compound	space group	case	functional	remark	result	observed
ZnMo$_2$O$_7$	P2$_1$	Co$_{\mathrm{Zn}}$ defect	r²SCAN with HSE06 band edges	-	(3+/2+) charge transition level above the VBM 0.09 eV	-
ScInO$_3$	P6$_3$/mmc	p-type conduction	HSE06+SOC	-	thermoelectric power at 300 K and a carrier density of 1e+18 cm⁻³ 792 μV K⁻¹; thermoelectric power at 300 K and a carrier density of 1e+19 cm⁻³ 594 μV K⁻¹; thermoelectric power at 300 K and a carrier density of 1e+20 cm⁻³ 397 μV K⁻¹; thermoelectric power at 300 K and a carrier density of 1e+21 cm⁻³ 214 μV K⁻¹	-
RbNaPuS$_3$	P2$_1$/m	-	r²SCAN+rVV10 shifted to the HSE06 gap	-	direct absorption edge (α = 10 μm⁻¹) 2.15 eV	-
Zr$_3$Ir$_2$PtAl$_3$	P$\bar{6}$2m	-	r²SCAN	-	EFG V$_{zz}$ (Ir) 44.8 ×10²¹ V/m²; electric field gradient asymmetry η at the iridium nucleus 0.00	-
Ru4Al3B2	P4/mmm	electrons	r²SCAN+SOC	The undoped crystal's own electrons and holes change the coefficient by 10 μV/K or more up to 10²¹ per cm³ at 300 K, up to 10²¹ at 600 K and up to 10²¹ at 900 K, and the second set's often at heavier doping and lower temperature too. Those values, of which some even have their sign reversed, hang on the overlap, and on giving electrons and holes the same relaxation time. r2SCAN can close a real gap. HSE06 gives these bands no gap	thermoelectric power at 600 K and a carrier density of 1e+18 cm⁻³ 4 μV K⁻¹; thermoelectric power at 600 K and a carrier density of 1e+19 cm⁻³ 4 μV K⁻¹; thermoelectric power at 600 K and a carrier density of 1e+21 cm⁻³ 6 μV K⁻¹	-
Ga$_2$S$_3$	R$\bar{3}$m	p-type conduction	HSE06+SOC	-	thermoelectric power at 900 K and a carrier density of 1e+18 cm⁻³ 293 μV K⁻¹; thermoelectric power at 900 K and a carrier density of 1e+19 cm⁻³ 600 μV K⁻¹; thermoelectric power at 900 K and a carrier density of 1e+20 cm⁻³ 412 μV K⁻¹; thermoelectric power at 900 K and a carrier density of 1e+21 cm⁻³ 221 μV K⁻¹	-
Ti$_6$InAl$_5$	Immm	-	r²SCAN	-	Curie–Weiss temperature -33 K	-
K$_2$PtTe$_2$	Immm	-	HSE06+SOC	-	Seebeck coefficient S of the undoped material at 600 K -312 μV K⁻¹; Seebeck coefficient S of the undoped material at 900 K -279 μV K⁻¹	-
CrFe$_2$Ni	Cmm2	-	r²SCAN+SOC	-	magnetic anisotropy constant K 0.29 MJ/m³; magnetocrystalline anisotropy energy 0.040 meV per magnetic atom; anisotropy field 0.53 T; magnetic hardness parameter κ 0.44; theoretical limit of the magnetic energy product (BH)_max 351 kJ/m³	-
TaCoIr$_2$	P4/mmm	iridium-193 Mössbauer spectra	r²SCAN	-	iridium quadrupole splitting Δ 2.14 mm/s; EFG V$_{zz}$ (Ir) 13.8 ×10²¹ V/m²; electric field gradient asymmetry η at the iridium nucleus 0.16	-
Ag2HgSnTe2S2	Fmm2	-	r²SCAN+rVV10	-	EFG V$_{zz}$ (Hg) -10.5 ×10²¹ V/m²; electric field gradient asymmetry η at the mercury nucleus 0.71; absolute value of the nuclear quadrupole coupling constant of mercury 98.4 MHz; highest zero-field quadrupole resonance frequency of the Hg nuclei 53.2 MHz	-
PtO$_2$	P6$_3$mc	F$_{\mathrm{O}}$ defect, Wyck. 2a, frac. coords. 0 0 0.11	DD-RSH-CAM	-	(0/−) charge transition level above the VBM 2.63 eV; (0/−) charge transition level below the CBM 0.95 eV	-
SrNbIr	P4/nmm	-	r²SCAN	-	EFG V$_{zz}$ (Ir) -13.7 ×10²¹ V/m²; electric field gradient asymmetry η at the iridium nucleus 0.00; absolute value of the nuclear quadrupole coupling constant of iridium 270 MHz; highest zero-field quadrupole resonance frequency of the Ir nuclei 135 MHz	-
RbZr$_2$(PO$_4$)$_3$	R$\bar{3}$c	Nb$_{\mathrm{Zr}}$ defect	r²SCAN with HSE06 band edges	-	zero-phonon line energy E$_{ZPL}$ for capture of a hole by the defect with charge 0 3.97 eV; relaxation energy for hole capture in charge state 0 1.14 eV; mean phonon energy ħω for hole capture at q = 0 106 meV; ΔE$_b$ (classical, nonradiative hole capture, q = 0) 1.75 eV; luminescence peak if a centre of charge 0 captures a hole radiatively 2.83 eV; spectral width of the emission at T = 300 K (h⁺ capture, initial q = 0) 0.83 eV	-
SrCdGe	Pnma	p-type conduction	HSE06+SOC	-	thermoelectric power at 300 K and a carrier density of 1e+20 cm⁻³ -2 μV K⁻¹	-
Rh$_4$Ir$_4$Pt$_5$	I4/m	iridium-193 Mössbauer spectra	r²SCAN	-	iridium quadrupole splitting Δ -0.16 mm/s; EFG V$_{zz}$ (Ir) -0.97 ×10²¹ V/m²; electric field gradient asymmetry η at the iridium nucleus 0.53	-
GdZrAu$_2$Ga$_2$	P$\bar{6}$m2	gold-197 Mössbauer spectra	r²SCAN	-	gold quadrupole splitting Δ 3.50 mm/s; EFG V$_{zz}$ (Au) 33.0 ×10²¹ V/m²; electric field gradient asymmetry η at the gold nucleus 0.00	-
Mg$_5$PdAu$_2$In$_2$	P4/mbm	gold-197 Mössbauer spectra	r²SCAN	-	gold quadrupole splitting Δ 0.87 mm/s; EFG V$_{zz}$ (Au) 7.11 ×10²¹ V/m²; electric field gradient asymmetry η at the gold nucleus 0.99	-
ordered W$_{0.75}$Mo$_{0.25}$Se$_2$	P$\bar{6}$m2	p-type conduction	r²SCAN+SOC	The undoped crystal's own electrons and holes change the coefficient by 10 μV/K or more up to 10¹⁸ per cm³ at 900 K, and the second set's often at heavier doping and lower temperature too. Those values hang on the gap, and on giving electrons and holes the same relaxation time. r2SCAN usually makes a gap too narrow. HSE06 gives these bands a gap of 1.31 eV	(PF/τ)_max (300 K) 8.1 ×10¹⁰ W/(m K² s); (PF/τ)_max (600 K) 19 ×10¹⁰ W/(m K² s); (PF/τ)_max (900 K) 31 ×10¹⁰ W/(m K² s)	-
ordered Zr$_{0.75}$Ti$_{0.25}$N	R$\bar{3}$m	v$_{\mathrm{Ti}}^{0}$ defect, titanium chemical potential at its upper limit	r²SCAN	ends as Zr on Ti's site beside a vacancy of Zr	defect formation enthalpy ΔH$_f$ 2.34 eV	-
K$_2$RuBr$_4$Cl$_2$	C2/m	-	r²SCAN+SOC	-	orbital moment μ$_L$ of Ru for spins parallel to [−0.17 0 1] 0.160 μ_B; orbital moment μ$_L$ of Cl for spins parallel to [−0.17 0 1] 0.007 μ_B; Ru orbital magnetic moment (spin quantization axis along b) 0.153 μ_B; Cl orbital magnetic moment (spin quantization axis along b) 0.007 μ_B	-
Ruddlesden–Popper Sr$_3$Ti$_2$O$_7$	-	with r2SCAN cell and atomic positions	evGW0	-	calculated electronic band gap 4.07 eV	band gap = 3.22 eV (powder, photoelectrochemical photocurrent spectrum)
Sc4Ti3O12	P1	-	r²SCAN	-	square root of the per-axis mean-square displacement (MSD) of Sc at 298 K 0.068 Å; square root of the per-axis mean-square displacement (MSD) of Ti at 298 K 0.068 Å; square root of the per-axis mean-square displacement (MSD) of O at 298 K 0.076 Å	-
Ir2Cu2Zn3	P-1	-	r²SCAN	-	EFG V$_{zz}$ (Ir) -5.48 ×10²¹ V/m²; electric field gradient asymmetry η at the iridium nucleus 0.52; absolute value of the nuclear quadrupole coupling constant of iridium 108 MHz; highest zero-field quadrupole resonance frequency of the Ir nuclei 56.4 MHz	-
ε-InSe	-	p-type conduction	HSE06+SOC	-	thermoelectric power at 900 K and a carrier density of 1e+21 cm⁻³ 54 μV K⁻¹	-
Ruddlesden-Popper Ba2SnO4	I4/mmm	holes	HSE06+SOC	-	thermoelectric power at 600 K and a carrier density of 1e+18 cm⁻³ 804 μV K⁻¹; thermoelectric power at 600 K and a carrier density of 1e+19 cm⁻³ 606 μV K⁻¹; thermoelectric power at 600 K and a carrier density of 1e+20 cm⁻³ 408 μV K⁻¹; thermoelectric power at 600 K and a carrier density of 1e+21 cm⁻³ 216 μV K⁻¹	-
RbTlHg$_2$Cl$_8$	P$\bar{1}$	-	r²SCAN+rVV10	-	EFG V$_{zz}$ (Hg) -46.3 ×10²¹ V/m²; electric field gradient asymmetry η at the mercury nucleus 0.37; absolute value of the nuclear quadrupole coupling constant of mercury 434 MHz; highest zero-field quadrupole resonance frequency of the Hg nuclei 222 MHz	-
TiNiIrPt	Pmmm	193Ir Mössbauer spectrum	r²SCAN	-	iridium quadrupole splitting Δ 2.11 mm/s; EFG V$_{zz}$ (Ir) 12.1 ×10²¹ V/m²; electric field gradient asymmetry η at the iridium nucleus 0.91	-
Co$_3$O$_2$F$_4$	P2$_1$/c	-	r²SCAN+U	-	hole eff. mass (3° from c) 7.1 m0	-
a-Ca$_{0.6}$Al$_{0.4}$O$_{1.2}$/1L-MoTe$_2$ insulator-semiconductor interface	-	-	r²SCAN	a learned potential made the glass; this method failed its lab check	gate insulator density ρ$_{ins}$ 2.851 g cm⁻³; relative permittivity of the insulating film at optical frequencies 2.908	-
Ta$_2$NiSe$_7$	C2/m	free carriers (electrons)	r²SCAN+SOC	The undoped crystal's own electrons and holes change the coefficient by 10 μV/K or more up to 10²⁰ per cm³ at 300 K, up to 10²⁰ at 600 K and up to 10²¹ at 900 K, and the second set's often at heavier doping and lower temperature too. Those values, of which some even have their sign reversed, hang on the overlap, and on giving electrons and holes the same relaxation time. r2SCAN can close a real gap. HSE06 gives these bands no gap	thermoelectric power at 300 K and a carrier density of 1e+20 cm⁻³ -7 μV K⁻¹	-
rock-salt PbSe	Fm-3m	Pb on Se's site	HSE	-	(+/0) charge transition level above the VBM 0.36 eV; (+/0) charge transition level below the CBM 0.36 eV; (0/2−) charge transition level above the VBM 0.50 eV; (0/2−) charge transition level below the CBM 0.22 eV	-